* rhombohedral Ge3Sn (R3m): SevenNet-l3i5 (machine-learned potential) mean atomic volume 26 A^3/atom
* monoclinic AuNi3Sn4 (P2/m): PW91 mean atomic volume 19 A^3/atom
* rock-salt SnSe (Fm-3m), +1% biaxial strain in the (001) plane: PET-OMat-S (machine-learned potential) mean atomic volume 28 A^3/atom; vs measured: unstrained SnSe (Fm-3m): volume = 27.27 Å³/atom (diffraction)
* tetragonal HgZn4Te5 (I-4): Stillinger-Weber (force field) mean atomic volume 29 A^3/atom
* hexagonal HfSi (P6_3/mmc), at 4.5 GPa: PET-OMat-S (machine-learned potential) mean atomic volume 19 A^3/atom; vs measured: HfSi (Pnma) at ambient pressure: volume = 16.97 Å³/atom (diffraction)
* TaNb2C3 (Amm2): optB88-vdW mean atomic volume 12 A^3/atom
* Ta2CuNiAl8 (P4/mmm): EAM (force field) mean atomic volume 21 A^3/atom
* monoclinic RuIrCo2 (C2/m), -1.6% uniaxial strain along [010]: PET-OMat-S (machine-learned potential) mean atomic volume 13 A^3/atom
* tetragonal perovskite SrHfO3: optB88-vdW mean atomic volume 14 A^3/atom
* tetragonal RhNiCu (I4mm): SevenNet-0 (machine-learned potential) mean atomic volume 12 A^3/atom
* delta-Pd2Al3: PET-OMat-S (machine-learned potential) mean atomic volume 16 A^3/atom
* monoclinic SnZnSi2O6 (C2/c), +1.5% biaxial strain in the (100) plane: CHGNet 0.3.0 (machine-learned potential) mean atomic volume 14 A^3/atom
* K5AuAs2 (P63/mmc), -0.8% biaxial strain in the (10-10) plane: CHGNet 0.3.0 (machine-learned potential) mean atomic volume 35 A^3/atom; vs measured: unstrained K5AuAs2 (P63/mmc): volume = 34.15 Å³/atom (diffraction)
* monoclinic Hf4ZrW3C8 (Cm), -1.2% biaxial strain in the (001) plane: PBEsol mean atomic volume 11 A^3/atom
* hexagonal HfMoN2 (P-6m2), at 10 GPa: PET-OMAD-S (machine-learned potential) mean atomic volume 10 A^3/atom
* tetragonal Ta2VC3 (I4/mmm), +1.5% biaxial strain in the (001) plane: PBE mean atomic volume 11 A^3/atom
* hexagonal SiO2 (P6_222), -0.75% uniaxial strain along [0001]: non-SCC DFTB (tight binding) mean atomic volume 13 A^3/atom; vs measured: unstrained SiO2 (P6222): volume = 13.23 Å³/atom (diffraction)
* orthorhombic HfTaNbN3 (Imm2), at 16 GPa: PBEsol mean atomic volume 10 A^3/atom
* zincblende GaN: PBEsol mean atomic volume 11 A^3/atom; vs measured: GaN (P63mc): volume = 11.52 Å³/atom (diffraction)
* wurtzite InN (P6_3mc): LDA mean atomic volume 15 A^3/atom; vs measured: volume = 15.39 Å³/atom (diffraction)
* trigonal RuCoNiSi6 (P3m1): PBEsol mean atomic volume 13 A^3/atom
* orthorhombic CaTi2O5 (Pmmn), at 15 GPa: PET-MAD-S 1.6 (machine-learned potential) mean atomic volume 11 A^3/atom
* tetragonal MgZn4Se2Te3 (I-4m2): PET-MAD-S 1.6 (machine-learned potential) mean atomic volume 27 A^3/atom
* orthorhombic WNb3 (Pmma): PET-OMAD-S (machine-learned potential) mean atomic volume 17 A^3/atom
* trigonal GaAlP2 (P3m1): SevenNet-l3i5 (machine-learned potential) mean atomic volume 21 A^3/atom
* WZ AlAs: PBEsol (remark: doubtful) mean atomic volume 23 A^3/atom; vs measured: AlAs (F-43m): volume = 22.67 Å³/atom (diffraction)
* AlSb (F-43m): PBE mean atomic volume 30 A^3/atom; vs measured: volume = 28.86 Å³/atom (diffraction)
* rhombohedral SbFeO3 (R3m), +3% uniaxial strain along [1-100]: LDA mean atomic volume 11 A^3/atom
* fcc Sn: LDA mean atomic volume 26 A^3/atom; vs measured: Sn (I41/amd): volume = 27.05 Å³/atom (diffraction)
* orthorhombic In2Ga3P4As (Imm2), +0.8% biaxial strain in the (010) plane: PBE mean atomic volume 24 A^3/atom
* Nb6CP5 (P2/m), at 9 GPa: PBEsol mean atomic volume 14 A^3/atom
* TiSO5 (Pnma), +2% uniaxial strain along [010]: CHGNet 0.3.0 (machine-learned potential) mean atomic volume 14 A^3/atom; vs measured: unstrained TiSO5 (Pnma): volume = 12.95 Å³/atom (298 K, diffraction)